First-principles data

[MACE-MPA-0 (machine-learned potential)] YVO4 (I41/amd), +3% uniaxial strain along [110], other dimensions held: strain energy = 5.743 meV/atom, uniaxial stress σ (positive in tension) = 4.214 GPa
[GGA-PBE] cubic PbMg4SiO8 (F-43m) (remark: doubtful): directionally averaged hole effective mass (harmonic mean) = 3.621 mₑ
[HSE06@PBE] monoclinic tantalum pentoxide (C2/m): calculated band gap = 4.99 eV [measured: Ta2O5 (phase not stated): band gap = 3.9 eV]
[r2SCAN+D3(BJ)] orthorhombic Au-Sn-Bi compound AuSn2Bi2 (C222): DOS within ~0.2 eV of EF = 0.498 states/eV per atom
[LDA] argutite (germanium dioxide), uniaxial strain ε = +0.8% along [100]: calculated minimum direct energy gap = 1.976 eV [measured: unstrained GeO2 (rutile, P42/mnm): band gap = 4.6 eV (single crystal, spectroscopic ellipsometry)]
[r²SCAN] rhombohedral KNbS3 (potassium niobium sulfide) (R3m): V/N = 23.9 Å^3/atom
[GGA-PBEsol] tetragonal lithium zinc phosphate (I-4), uniaxial strain ε = -2% along [001]: directionally averaged hole effective mass (harmonic mean) = 2.781 mₑ, strain energy = 0.654 meV/atom, uniaxial stress σ (positive in tension) = -0.781 GPa
[r²SCAN] hexagonal PbYPI2 (P-6m2) (remark: doubtful: it includes the strain energy of another functional's geometry): E_form = -0.74 eV atom⁻¹
[GGA-PBE] rhombohedral ordered Si0.5Ge0.3Sn0.2 (R3m), (0001) biaxial strain, ε∥ = +1.5%, ε⊥ = 0: avg. NN distance rNN = 2.479 Å, minimum first-shell coordination distance d_min of Sn = 2.604 Å, maximum first-shell Sn–neighbour separation r_max = 2.639 Å
[PET-OMat-S (machine-learned potential)] orthorhombic Zr3ScN (zirconium scandium nitride) (Cmcm) (remark: without LO-TO splitting): ω_max(Γ) = 542 cm^-1
[PET-OMat-S (machine-learned potential)] tetragonal KLiZrN2 (potassium lithium zirconium nitride) (P-4m2): bulk modulus B0 = 56 GPa
[WC] rhombohedral ordered Ge2.5Si0.5N4 (R-3m), (0001) biaxial strain, ε = +3%: calculated minimum direct energy gap = 1.588 eV
[PBE+D3(BJ)] 1T-platinum diselenide (P-3m1), (0001) biaxial strain, ε∥ = -3%, ε⊥ = 0 (remark: without LO-TO splitting): ω_max(Γ) = 227 cm^-1
[GGA-PBE] WS3 (Pm-3m): bulk modulus B0 = 99 GPa
[PET-OMAD-S (machine-learned potential)] ZrHf2Nb2N5 (R3m): Voigt–Reuss–Hill shear modulus = 140.4 GPa, Hill-averaged Young's modulus = 357.6 GPa, elastic stiffness coefficient c11 = 436.2 GPa, elastic stiffness coefficient c12 = 145.0 GPa, elastic stiffness coefficient c13 = 204.3 GPa, elastic stiffness coefficient c33 = 388.6 GPa
[LDA] orthorhombic In-Ag-Au-Sn compound InAgAu2Sn2 (Immm) (remark: doubtful: it includes the strain energy of another functional's geometry): E_form = -0.13 eV atom⁻¹